Computed values

Task: estimate the PBEsol result for AlRhCu6 (P-6m2) (remark: without LO-TO splitting).
Answer: highest optical phonon frequency at Γ 290 cm^-1

Task: estimate the r²SCAN result for the Ag-Cu-Al compound Ag₂CuAl (I4̄m2) (remark: without LO-TO splitting).
Answer: highest optical phonon frequency at Γ 230 cm^-1

Q: What does EAM (force field) give for purple plague (AuAl2) (Fm-3m) (+1.6% biaxial strain in the (110) plane) (remark: without LO-TO splitting)?
A: The highest optical phonon frequency at Γ is 232 cm^-1.

Q: What does PBEsol give for lithium barium fluoride (LiBaF₃) (Pm3̄m) (at 2 GPa) (remark: without LO-TO splitting)?
A: The highest optical phonon frequency at Γ is 418 cm^-1.

Q: What does PBEsol give for InTe (Fm-3m) (at 1.5 GPa) (remark: without LO-TO splitting)?
A: The highest optical phonon frequency at Γ is 98 cm^-1.

Q: What does PBEsol give for the Cu-Rh-Ag compound Cu₂RhAg (P3m1) (remark: without LO-TO splitting)?
A: The highest optical phonon frequency at Γ is 254 cm^-1.

Task: estimate the PET-OMAD-S (machine-learned potential) result for L12 ScAl3 (Pm-3m) (remark: without LO-TO splitting).
Answer: highest optical phonon frequency at Γ 327 cm^-1

Q: What does WC give for Pb₂CdTe₃ (lead cadmium telluride) (P3̄m1) (remark: without LO-TO splitting)?
A: The highest optical phonon frequency at Γ is 120 cm^-1.

Task: estimate the LDA result for half-Heusler magnesium silver antimonide (remark: without LO-TO splitting).
Answer: highest optical phonon frequency at Γ 185 cm^-1

Task: estimate the PET-OMAD-S (machine-learned potential) result for rock-salt zirconium carbide (at 12 GPa) (remark: without LO-TO splitting).
Answer: highest optical phonon frequency at Γ 464 cm^-1
When ZrC (Fm-3m) at ambient pressure is measured, the zone-centre TO phonon is 13 THz (zone-centre optical mode, TO and LO not distinguished).

Task: estimate the PET-OMAD-S (machine-learned potential) result for chalcopyrite lithium gallium telluride (remark: without LO-TO splitting).
Answer: highest optical phonon frequency at Γ 325 cm^-1
As measured, LiGaTe2 (I-42d) has a highest zone-centre phonon of 340 cm⁻¹ (Raman and infrared spectra).

Task: estimate the PBEsol result for L21 ScPd₂Ga (remark: without LO-TO splitting).
Answer: highest optical phonon frequency at Γ 238 cm^-1

Q: What does PBE give for hcp magnesium (P6₃/mmc) (+1.5% biaxial strain in the (10-10) plane) (remark: without LO-TO splitting)?
A: The highest optical phonon frequency at Γ is 211 cm^-1.
Experimentally, unstrained Mg (hcp, P63/mmc) has a highest zone-centre phonon of 7.23 THz (290 K, Γ3+ mode, from force-constant fit to measured phonon data).

Q: What does PET-OMat-S (machine-learned potential) give for B2 N1 P1 (P3m1) (remark: without LO-TO splitting)?
A: The highest optical phonon frequency at Γ is 960 cm^-1.

Task: estimate the PBEsol result for ScAlGaN3 (P3m1) (remark: without LO-TO splitting).
Answer: highest optical phonon frequency at Γ 703 cm^-1

Q: What does PBE+D3(BJ) give for Al1 Ba1 Ge1 H1 (P3m1) (at 2 GPa) (remark: without LO-TO splitting)?
A: The highest optical phonon frequency at Γ is 1283 cm^-1.
Experiment gives Al1 Ba1 Ge1 H1 (P3m1) at ambient pressure a highest zone-centre phonon of 1250 cm⁻¹ (powder, infrared and inelastic neutron scattering).

Q: What does PBEsol give for AlB2-type tantalum diboride (-3% biaxial strain in the (11-20) plane, other dimensions held) (remark: without LO-TO splitting)?
A: The highest optical phonon frequency at Γ is 920 cm^-1.

Task: estimate the r²SCAN result for TiNbC2 (I41/amd) (remark: without LO-TO splitting).
Answer: highest optical phonon frequency at Γ 627 cm^-1

Q: What does PBEsol give for ordered Ga₀.₅Al₀.₅Sb (P4̄m2) (remark: without LO-TO splitting)?
A: The highest optical phonon frequency at Γ is 325 cm^-1.

Task: estimate the PET-OMAD-S (machine-learned potential) result for osarsite (OsAsS) (P21/c) (remark: without LO-TO splitting).
Answer: highest optical phonon frequency at Γ 466 cm^-1

Task: estimate the SevenNet-0 (machine-learned potential) result for CaC2-type barium peroxide (+2.4% biaxial strain in the (001) plane, other dimensions held) (remark: without LO-TO splitting).
Answer: highest optical phonon frequency at Γ 852 cm^-1
Experiment gives unstrained BaO2 (I4/mmm) a highest zone-centre phonon of 843 cm⁻¹ (powder, Raman).

Q: What does r²SCAN give for the Pt-Cu-Al compound Pt₂CuAl (I4̄m2) (remark: without LO-TO splitting)?
A: The highest optical phonon frequency at Γ is 232 cm^-1.

Q: What does PET-OMAD-S (machine-learned potential) give for TiTa₂NbGe₄ (titanium tantalum niobium germanide) (I4̄m2) (remark: without LO-TO splitting)?
A: The highest optical phonon frequency at Γ is 271 cm^-1.

Task: estimate the SevenNet-l3i5+D3(BJ) (machine-learned potential) result for Janus SnSSe (P3m1) (+1% biaxial strain in the (0001) plane) (remark: without LO-TO splitting).
Answer: highest optical phonon frequency at Γ 299 cm^-1

Task: estimate the MACE-MPA-0 (machine-learned potential) result for cubic magnesium stannide (at 2 GPa) (remark: without LO-TO splitting).
Answer: highest optical phonon frequency at Γ 214 cm^-1
Measurements on Mg2Sn (antifluorite, Fm-3m) at ambient pressure find a highest zone-centre phonon of 221 cm⁻¹ (ceramic, 300 K, Raman spectroscopy).

Q: What does PET-OMAD-S (machine-learned potential) give for the Au-Ag-In compound Au₂AgIn (P3m1) (remark: without LO-TO splitting)?
A: The highest optical phonon frequency at Γ is 167 cm^-1.

Q: What does PBEsol give for TlYS₂ (thallium yttrium sulfide) (R3̄m) (remark: without LO-TO splitting)?
A: The highest optical phonon frequency at Γ is 266 cm^-1.

Q: What does PBEsol give for β-cristobalite-type germanium dioxide (I4̄2d) (remark: without LO-TO splitting)?
A: The highest optical phonon frequency at Γ is 895 cm^-1.
Experiment gives GeO2 (rutile, P42/mnm) a highest zone-centre phonon of 870 cm⁻¹ (single crystal, B2g, Raman).

Task: estimate the PBEsol result for tetragonal yttrium dicarbide (I4/mmm) (-2% uniaxial strain along [001]) (remark: without LO-TO splitting).
Answer: highest optical phonon frequency at Γ 1688 cm^-1

Q: What does r²SCAN give for AlB2-type yttrium diboride (-0.75% biaxial strain in the (10-10) plane) (remark: without LO-TO splitting)?
A: The highest optical phonon frequency at Γ is 634 cm^-1.

Task: estimate the PBEsol result for VTaO₄ (vanadium tantalum oxide) (I4̄m2) (remark: without LO-TO splitting).
Answer: highest optical phonon frequency at Γ 639 cm^-1

Task: estimate the r²SCAN result for CdIn2 (Fm-3m) (remark: without LO-TO splitting).
Answer: highest optical phonon frequency at Γ 117 cm^-1